Calculated properties

| Crystal | Space group | Case | Method | Remark | Result | experiment |
|---|---|---|---|---|---|---|
| cadmium cyanamide (CdCN2) | I-42d, tetragonal | - | DFT (LDA) | - | volume 15.9 Å³/atom | CdCN2 (R-3m): volume 13.10 Å³/atom (diffraction) |
| Cu6Pd2Sn3Sb | Pmm2 | - | DFT-PBEsol | - | volume 17.0 Å³/atom | - |
| Ru6Cd5P | Immm, orthorhombic | under 10 GPa | hybrid DFT (HSE06) | - | density of states within about 0.4 eV of the Fermi level 0.491 states/eV per atom; spin polarisation near the Fermi level -27.72 %; largest spin moment on one atom 1.439 μB | - |
| LuCoAl4 | Cmcm, orthorhombic | - | DFT-PBEsol | - | density of states within about 0.4 eV of the Fermi level 0.380 states/eV per atom | - |
| PbCdSnS3 | P3m1, trigonal | - | hybrid DFT (HSE06) | - | volume 23.8 Å³/atom | - |
| LuIrFeB2 | I-4m2, tetragonal | - | DFT-PBEsol | - | density of states within about 0.2 eV of the Fermi level 0.677 states/eV per atom | - |
| Pd3Au4 | Immm | - | MACE-MPA-0 (machine-learned potential) | - | bulk modulus 142 GPa | - |
| M'-yttrium tantalate | P2/c, monoclinic | - | DFT-PBEsol | without LO-TO splitting | top optical phonon 803 cm-1 | highest zone-centre phonon 818 cm⁻¹ (M' (modified monoclinic), powder, Raman-active modes only, Raman spectroscopy) |
| Pt5Ni7 | C222, orthorhombic | - | MACE-MPA-0 (machine-learned potential) | - | lowest optical phonon at the zone centre (negative if imaginary) 61.25 cm⁻¹ | - |
| Cr3W | Immm, orthorhombic | - | RPA@r2SCAN | - | energy of formation 0.07 eV/atom | - |
| C5H3ClN2O2 | P1, triclinic | under 4 GPa | r2SCAN+D3(BJ) | - | volume 9.5 Å³/atom | C5H3ClN2O2 (P1) at ambient pressure: volume 11.50 Å³/atom (100 K, diffraction) |
| Ti2N2Te | P-3m1 | - | hybrid DFT (HSE06) | - | energy of formation -1.26 eV/atom | - |
| WMoIrCu | Pmm2, orthorhombic | under 10 GPa | DFT (r2SCAN) | - | longest distance from Ir to its first shell of neighbours 2.807 Å; change in volume -3.169 % | - |
| TiAg2Al | Fm-3m | - | PBEsol+DMFT | - | largest lasting moment of a d shell in the paramagnet 0.289 μB; largest instantaneous moment of a d shell 1.715 μB; mass enhancement of the quasiparticles 1.264 | - |
| C6H8N10O10 | P-1, triclinic | (010) biaxial strain, ε = +1.6% | B3PW91 | - | theoretical band gap 3.91 eV | - |
| Na2PbI4 | Imma, orthorhombic | Imma site ordering, fraction of unlike pairs = 46% | PET-OMat-S (machine-learned potential) | - | volume 40.7 Å³/atom | - |